Computed values

ordered Si0.5Ge0.5 (P1, no. 1), neutral interstitial hydrogen atom, supercell of 36 atoms, under germanium-rich conditions | PBEsol (remark: doubtful) | E_f 0.98 eV
C1 Ge1 Si2 (Cm, no. 8), (0 1 0) surface, t_film = 8.6 Å | MACE-MPA-0 (machine-learned potential) | surface energy per unit area 1.09 J m-2
ordered Hf0.5Ti0.5O2 (Pmc21, no. 26), tantalum-for-hafnium substitution, substitution level 1/4 | PBEsol (remark: doubtful: the moment doesn't fit the electron count, so bands are partly filled on this k-mesh) | total magnetic moment per cell 0.777 Bohr magnetons | largest on-site spin moment 0.192 Bohr magnetons
HfPtSi (F-43m) | PET-OMAD-S (machine-learned potential) | volume per atom 18.4 Å^3/atom; vs measured: HfPtSi (Pnma): volume = 15.91 Å³/atom (diffraction)
ordered Sn0.6Ge0.4 (P4/mbm, no. 127), (1 0 0) surface, t_film = 8.0 Å | WC | N(E) within ~0.2 eV of EF 0.433 states/eV per atom
Au2 Li1 (P-3m1, no. 164), neutral native lithium interstitial, in-plane biaxial strain of +1.2%, (0001) orientation (pseudocubic {111}), 27-atom simulation cell, Li-rich growth conditions | PBE+D3(BJ) (remark: doubtful: it includes the strain energy of another functional's geometry) | E_f 0.78 eV
WGeSi (I4mm) | vdW-DF-cx | N(E) within ~0.4 eV of EF 0.189 states/eV per atom
WZrSeTe3 (P3m1), Sb substituting for Zr, 1 in 4 | PBE+rVV10L (remark: doubtful: it includes the strain energy of another functional's geometry) | substitution energy 3.30 eV
Ag3 Li1 (P63/mmc, no. 194), at a (0001) biaxial strain of +3% | r²SCAN+SOC | N(E) within ~0.4 eV of EF 0.277 states/eV per atom
nickel monosilicide (NiSi), slab cut parallel to the (001) plane, thickness ~8 Å, Ge replacing the outermost Si atoms | LDA (remark: doubtful) | N(E) within ~0.2 eV of EF 0.401 states/eV per atom
Cu4 Na1 O1 S3 (P3m1, no. 156) | PBEsol | N(E) within ~0.4 eV of EF 0.293 states/eV per atom
Lu4Al3GaO12 (R3) | PBE+D3(BJ) (remark: doubtful: it includes the strain energy of another functional's geometry) | ΔEf -3.05 eV per atom
Cd2 Se3 Te1 Zn2 (R3m, no. 160) | LDA (remark: doubtful: the cell and its end members may not have kept one structure) | ΔH_mix relative to CdZnSe2 (R3m) and CdZnTe2 (R3m) 3.193 meV atom⁻¹
Bi2 Sr2 Zn1 (Ibam, no. 72), lanthanum-for-strontium substitution, x_La = 25% | optB88-vdW (remark: doubtful) | N(E) within ~0.4 eV of EF 0.290 states/eV per atom
Mg3Au, (0001) film, about 8 Å thick, with Mn for the outermost Mg | r2SCAN | net magnetization 1.08 μB per atom
SiGe3 (R3m), (11-20) surface, 8.0 Å film, hydrogen-capped | HSE06@PBE | calculated Eg^dir 1.792 eV
dipotassium hexafluorotitanate (K2TiF6) (P-3m1, no. 164) | SevenNet-0 (machine-learned potential) | bulk elastic modulus 27 GPa
Ir1 Nb1 Si1 (Pnma, no. 62), (0 0 1) surface, t_film = 14.5 Å | r2SCAN | surface energy per unit area 3.01 J m-2
CsGaS2-mC16, neutral cesium vacancy defect, 32-atom host supercell | PBE | average outward relaxation of the first-neighbor shell around the defect 0.096 Å | maximum change in position of a host atom 0.383 Å
2H-SnS2 (P-3m1), sheet, 4 layers | PBE+D3(BJ) | VBM depth below vacuum 6.62 eV; vs measured: SnS2 (P-3m1): ionisation energy = 6.54 eV
C7 Si1 (P-42m, no. 111), hydrogen-for-carbon substitution (site 1 of 3), 1-in-28 doping, with +0.8% equibiaxial strain parallel to (001) | GFN1-xTB (tight binding) | calculated widest band gap in the vicinity of the Fermi level 3.471 eV | calculated HOMO-LUMO energy gap ΔEHL 0.000 eV
costibite CoSbS (Pmn21), (010) surface, 9.7 Å film | LDA | calculated bandgap energy 0.00 eV; vs measured: bulk CoSbS (Pbca): band gap = 0.69 eV (thermal gap from high-temperature resistivity, Arrhenius fit of resistivity)
germanium(II) telluride (GeTe) (P63/mmc, no. 194) | PBEsol | ΔEf -0.04 eV per atom; vs measured: GeTe (R3m): formation enthalpy = -49.5 kJ/mol, or -0.2565 eV/atom (powder, 298 K)
B2 C3 Th3 (P2/m, no. 10), (1 1 0) surface, t_film = 7.8 Å | PBEsol | N(E) within ~0.2 eV of EF 0.330 states/eV per atom
N2 Sc1 Y1 (P4/nmm, no. 129) | PET-MAD-S 1.6+D3(BJ) (machine-learned potential) | elastic constant C44 136.6 GPa | VRH Poisson's ratio 0.166 | longitudinal wave speed cL in a polycrystal 8.169 km/s | transverse wave speed cT in a polycrystalline solid 5.168 km/s | elastic-constant Debye temperature TD 720.5 K
CdHgMgTe3 (Imm2) | MACE-MPA-0 (machine-learned potential) | volume per atom 36.3 Å^3/atom
Cd3 Hg1 Te6 Zn2 (P1, no. 1) | Stillinger-Weber (force field) | volume per atom 32.0 Å^3/atom
fergusonite YNbO4 (C2/c), (010) surface, 16.4 Å film | PBEsol | average nearest-neighbor distance ⟨dNN⟩ 1.935 Å | slab thickness d between the centres of the outermost atoms 15.55 Å | smallest interatomic separation 1.837 Å
TaSiAs (P4/nmm), (100) surface, 8.8 Å film | LDA | electron work function 4.85 eV
Al1 In1 O3 (P63/mmc, no. 194), (10-10) surface, t_film = 11.3 Å | PBEsol | conduction band minimum below the vacuum level 4.32 eV
Hf1 S3 Se1 Zr1 (P3m1, no. 156), neutral sulfur vacancy defect (site 2 of 3), 24-atom host supercell | PBE+D3(BJ) | average outward relaxation of the first-neighbor shell around the defect 0.066 Å | maximum change in position of a host atom 0.069 Å
ordered Ga0.2Al0.8P (R3m, no. 160), (11-20) surface, t_film = 3.9 Å | PBEsol+D3 | conduction band minimum below the vacuum level 3.67 eV